In<sub>2</sub>GaAlN<sub>4</sub> (indium gallium aluminum nitride) (P3m1, no. 156) by LDA => calculated band gap 0.41 eV
GeSi<sub>4</sub> (R-3m, no. 166), ε<sub>biax</sub> = -1% in the (0001) plane by PBE => calculated band gap 0.48 eV [observed: Si0.8Ge0.2 (alloy, amorphous): optical gap = 1.62 eV (film, hydrogenated (a-Si1-xGex:H), glow discharge)]
GaInSSe (P-6m2, no. 187), -1% uniaxial strain parallel to [1-100] by HSE06@PBE => calculated band gap 1.37 eV
PtPdTe<sub>4</sub> (platinum palladium telluride) (P2<sub>1</sub>/c, no. 14), +2.4% uniaxial strain parallel to [001] by HSE06 => calculated band gap 0.00 eV
WMo<sub>3</sub>Te<sub>8</sub> (tungsten molybdenum telluride) (P-6m2, no. 187), +3% uniaxial strain parallel to [0001] by rev-vdW-DF2 => calculated band gap 0.75 eV
TeI<sub>2</sub> (P4<sub>2</sub>/mnm, no. 136) by HSE06 => calculated band gap 1.28 eV
Si2AsP, sheet by revTPSS => calculated band gap 1.84 eV
GaInAsBi (P3m1, no. 156) by SCAN => calculated band gap 0.00 eV
Ga<sub>4</sub>Te<sub>2</sub>SeS (P3m1, no. 156), P3m1 ordering, 0% unlike pairs by LDA => calculated band gap 0.45 eV
Janus SnSSe, ε<sub>biax</sub> = +1.6% in the (0001) plane by PBEsol+D3(BJ) => calculated band gap 0.53 eV [observed: SnSSe (alloy, P-3m1): band gap = 1.59 eV (nanostructure, diffuse reflectance)]
Sn5SSeTe3 (I4mm), on the lattice of Pb5SSeTe3 by LDA (remark: doubtful: the gap is so narrow that the bands may be crossed or inverted) => calculated band gap 0.13 eV
Hf2ZrSnSe8 (P2/m), on the lattice of Hf2ZrSnS8 by vdW-DF-C09 => calculated band gap 0.00 eV
double perovskite TaYBa<sub>2</sub>O<sub>6</sub> (Fm-3m, no. 225), +2% uniaxial strain parallel to [110] by GW (G0W0 from PBE) => calculated band gap 4.67 eV [observed: unstrained TaYBa2O6 (Fm-3m): band gap = 4.6 eV (powder, diffuse reflectance)]
ordered MgS0.25Se0.25Te0.5 (Imm2) by HSE06@PBE => calculated band gap 1.66 eV
SnZnS<sub>2</sub> (tin zinc sulfide) (R3m, no. 160), ε<sub>biax</sub> = -2.4% in the (0001) plane by LDA => calculated band gap 0.71 eV
ZrTiSe4 (P2/m), -0.5% biaxial strain in the (100) plane by r2SCAN => calculated band gap 0.00 eV
baddeleyite (ZrO<sub>2</sub>), ε<sub>biax</sub> = -1.5% in the (010) plane by HSE06@PBE => calculated band gap 5.54 eV [observed: unstrained ZrO2 (P21/c): band gap = 5.5 eV]
HgSe (mercury selenide) (P6<sub>3</sub>mc, no. 186) by HSEsol => calculated band gap 0.00 eV [observed: HgSe (F-43m): band gap = 0.0 eV (zero-gap material)]
W4S5Se3 (Cm) by HSE06@PBE => calculated band gap 1.26 eV
In<sub>4</sub>AlAs<sub>5</sub> (indium aluminum arsenide) (R3m, no. 160) by rSCAN => calculated band gap 0.16 eV
Ba2LaTaO6 (R-3), at 4 GPa by GW (G0W0 from PBE) => calculated band gap 5.03 eV
Zr3Ag (Pm-3m), -1.5% biaxial strain in the (001) plane, other dimensions held by AM05 => calculated band gap 0.00 eV
CoNiO2 (R-3m) by PBEsol => calculated band gap 0.00 eV
WMoS6 (Amm2), +1.5% biaxial strain in the (001) plane by r2SCAN => calculated band gap 0.00 eV
Cs<sub>3</sub>TaO<sub>8</sub> (cesium tantalum oxide) (I-42m, no. 121) by PBEsol => calculated band gap 3.20 eV
intermetallic AgCuPdAl (F-43m, no. 216) by PBEsol => calculated band gap 0.00 eV
KMoS<sub>2</sub> (potassium molybdenum sulfide) (P-1, no. 2), -1% uniaxial strain parallel to [100] by PBEsol => calculated band gap 0.90 eV
Cu<sub>2</sub>STe (Cm, no. 8) by HSE06 => calculated band gap 0.00 eV
BAs, sheet by HSE06@PBE => calculated band gap 1.20 eV
Fe<sub>4</sub>CSi<sub>3</sub> (R3, no. 146) by LDA => calculated band gap 0.00 eV
Pt by revPBE => calculated band gap 0.00 eV [observed: band gap = 0 eV (a metal, no gap)]
Nb<sub>2</sub>Se<sub>3</sub> (niobium selenide) (P2<sub>1</sub>/m, no. 11), ε<sub>biax</sub> = -1% in the (001) plane by r2SCAN => calculated band gap 0.00 eV [observed: unstrained Nb2Se3 (P21/m): band gap = 0 eV (a metal, no gap)]